Computed values

With r²SCAN, we obtain for LaFeB (P4/nmm) a calculated band-gap energy of 0.00 eV.
With HSE06, we obtain for In2Bi2Se5 (No. 156) a calculated band-gap energy of 0.80 eV.
Calculations on Ba6SrZrB6O18 (No. 148) with r²SCAN yield a calculated band-gap energy of 4.69 eV.
Calculations on MoHfN2 (No. 166) with HSE06 yield a calculated band-gap energy of 0.00 eV.
Calculations on Al53InN54 (No. 146) with r²SCAN yield a calculated band-gap energy of 4.64 eV.
With r²SCAN, we obtain for Li2GeS3 (No. 169) a calculated band-gap energy of 2.46 eV.
With HSE06, we obtain for epsilon-Hf3N2 a calculated band-gap energy of 0.00 eV.
Calculations on Hf3Se5 (No. 157) with HSE06 yield a calculated band-gap energy of 0.00 eV.
With HSE06, we obtain for W3Gd2O12 (No. 60) a calculated band-gap energy of 6.19 eV.
Calculations on Cs6SeI4 (No. 167) with r²SCAN+rVV10 yield a calculated band-gap energy of 2.25 eV.
With HSE06, we obtain for MgNbO4 (P-1) a calculated band-gap energy of 4.63 eV.
As measured, VMnBiO5 (P-1) has a band gap of 1.8 eV (powder, diffuse reflectance). With HSE06, we obtain for VMnBiO5 (No. 2) a calculated band-gap energy of 2.85 eV.